DFT results

## alpha-quartz SiO₂ [P3₂21]
LDA results
calculated minimum vertical band gap: 6.056 eV
experiment: SiO2 (P42/mnm): optical gap = 8.75 eV (single crystal, 290 K, optical absorption threshold)